formula & space group & case & method & volume [Å³ per atom] & measured \\
\hline
Li2Hg2PSb & R3m & -1% uniaxial strain along [1-100] & r²SCAN & 21.9 & - \\
Rb3K3Hg3Te2Se & Imm2 & at 2 GPa & r²SCAN+SOC & 32.9 & - \\
TaNb$_2$Mo$_3$ & Cmmm, #65 & - & HSEsol & 16.2 & - \\
HfTaNbC$_2$ & Imm2, #44 & -1% biaxial strain in the (001) plane & r²SCAN & 13.6 & - \\
sodium hydroselenide & R3m, #160 & - & HSE & 19.7 & - \\
BaSrIn$_2$N$_2$ & Imma, #74 & - & r²SCAN+SOC & 22.4 & - \\
InAl$_3$AsSb$_3$ & Pm, #6 & - & SCAN0 & 28.4 & - \\
Sn$_4$AsSbBr$_2$ & P2/m, #10 & - & optB86b-vdW & 29.9 & - \\
hafnium(IV) selenide & I$\bar{4}$2d, #122 & - & SCAN+rVV10 & 31.2 & - \\
RaSrPd$_2$O$_6$ & P3m1, #156 & - & GGA-PBEsol & 14.8 & - \\
Mg$_2$AuAg & I$\bar{4}$m2, #119 & - & OFR2 & 17.2 & - \\
MgCu2In2S5 & Cm & +1.5% biaxial strain in the (010) plane & r²SCAN+D4 & 21.7 & - \\
Rb$_2$CdF$_4$ & I4/mmm, #139 & +1.6% biaxial strain in the (001) plane & r²SCAN+D3(BJ)-ATM & 19.5 & - \\
Ba$_2$SeSI$_2$ & C2, #5 & - & r²SCANh & 38.5 & - \\
L12 Pd3Sn & Pm-3m & +2% biaxial strain in the (110) plane & r²SCAN & 16.4 & unstrained Pd3Sn (Pm-3m): volume = 15.61 Å³/atom (diffraction) \\
lead hafnium oxide & R3m, #160 & - & HSE & 14.2 & PbHfO3 (Pbam): volume = 14.10 Å³/atom (100 K, diffraction) \\
Ti$_2$SnO$_6$ & P$\bar{3}$1m, #162 & - & AM05 & 10.8 & - \\
trichromium silicide & Fm$\bar{3}$m, #225 & -0.8% uniaxial strain along [001] & SevenNet-0 (machine-learned potential) & 11.3 & unstrained Cr3Si (Pm-3n): volume = 11.81 Å³/atom (diffraction) \\
Ga$_4$AsPSb$_2$ & I$\bar{4}$, #82 & +1% uniaxial strain along [100] & PET-OMAD-S (machine-learned potential) & 24.7 & - \\
rhombohedral lanthanum aluminum oxide & - & - & r²SCAN+D3(BJ)-ATM & 10.8 & volume = 10.85 Å³/atom (diffraction) \\
Cs$_2$PbCl$_2$At$_2$ & I4/mmm, #139 & +1% uniaxial strain along [110] & GGA-PBEsol & 43.9 & - \\
CaPdNiP$_2$ & I$\bar{4}$m2, #119 & - & LDA & 14.8 & - \\
4H-zinc(II) sulfide & - & - & HSE & 20.0 & volume = 19.81 Å³/atom (4-layer polytype, diffraction) \\
PtRhAl$_2$ & I$\bar{4}$m2, #119 & - & GGA-PBEsol & 14.0 & - \\